Simulation summary

crystal & symmetry & system & lab value & theory & remark & volume [Å³ per atom] \\
\hline
orthorhombic C6H18AlCl3N2 & Pnma & +2% uniaxial strain along [100] & unstrained C6H18AlCl3N2 (Pnma): volume 10.38 Å³/atom (203 K, diffraction) & PET-OMAD-S+D3(BJ) (machine-learned potential) & - & 9.5 \\
C6H12AgN2O8 & P-1 & at 4 GPa & - & rVV10 & - & 8.0 \\
tetragonal intermetallic AgCd$_{5}$ & I4/mcm & - & - & PET-MAD-S 1.6 (machine-learned potential) & - & 21.9 \\
pyrite-type PtSb$_{2}$ & - & - & volume 22.28 Å³/atom (diffraction) & SevenNet-0 (machine-learned potential) & - & 23.6 \\
β-FeSi$_{2}$ & - & -3% biaxial strain in the (100) plane & unstrained FeSi2 (Cmce): volume 12.54 Å³/atom (diffraction) & PBEsol0 & - & 11.3 \\
GeSeTe & Immm & at 1.5 GPa & - & LDA & - & 28.0 \\
hexagonal molybdenum germanide (MoGe$_{2}$) & P6$_{2}$22 & - & MoGe2 (Pnma): volume 15.65 Å³/atom (diffraction) & PBEsol & - & 14.9 \\
trigonal intermetallic Sr$_{2}$AgHgBi$_{2}$ & P3m1 & - & - & PBEsol & - & 30.4 \\
Rb2CaMgSb2 & P-4m2 & - & - & PET-OMat-S+D3(BJ) (machine-learned potential) & - & 36.0 \\
monoclinic intermetallic Cu$_{3}$AuAg$_{2}$Zn$_{8}$ & Pm & at 10 GPa & - & PET-MAD-S 1.6 (machine-learned potential) & doubtful: the cell's symmetry or starting geometry may have kept it from a lower structure & 13.2 \\
rhombohedral intermetallic Hf$_{7}$Ni$_{6}$ & R$\bar{3}$m & - & - & optPBE-vdW & - & 16.3 \\
ZnHg3S4 & P-43m & - & - & r²SCAN & - & 24.3 \\
tetragonal magnesium manganese selenide (MgMnSe$_{2}$) & P4/mmm & at 10 GPa & - & LDA & not the ground state & 16.3 \\
tetragonal strontium nickel tungsten oxide (Sr$_{2}$NiWO$_{6}$) & I4/m & - & volume 12.22 Å³/atom (diffraction) & r²SCAN & - & 12.3 \\
rhombohedral intermetallic Sc$_{4}$Pt$_{3}$In & R$\bar{3}$m & - & - & PET-OMat-S (machine-learned potential) & - & 19.1 \\
orthorhombic zinc mercury sulfide (Zn$_{3}$HgS$_{4}$) & Pmm2 & - & - & r²SCAN & - & 21.0 \\
cubic intermetallic MoMg$_{6}$ & Fm$\bar{3}$m & - & - & MS-PBEl & - & 22.4 \\
Sb2RuFeO6 & Cm & - & - & MACE-MPA-0 (machine-learned potential) & doubtful: it relaxed to a cell whose proportions differ from the given one's by over 8% & 14.6 \\
rhombohedral gold vanadium sulfide (AuVS$_{2}$) & R$\bar{3}$m & - & AuVS2 (P63/mmc): volume 16.49 Å³/atom (diffraction) & WC & - & 16.4 \\
trigonal Hg2 S1 Te3 Zn2 & P3m1 & - & - & r²SCAN & - & 29.6 \\
Ce2Zn17 & R-3m & - & volume 16.68 Å³/atom (diffraction) & PBEsol & - & 15.6 \\
orthorhombic strontium vanadium oxide (SrV$_{2}$O$_{5}$) & Pmmn & - & - & HSE06 & - & 13.5 \\
monoclinic sodium barium bismuth antimonide (Na$_{8}$Ba$_{2}$Bi$_{3}$Sb) & Pm & - & - & PET-MAD-S 1.6 (machine-learned potential) & - & 32.5 \\
triclinic C$_{2}$H$_{7}$N$_{3}$O$_{2}$ & P$\bar{1}$ & - & volume 7.98 Å³/atom (293 K, diffraction) & MACE-MPA-0+D3(BJ) (machine-learned potential) & - & 8.7 \\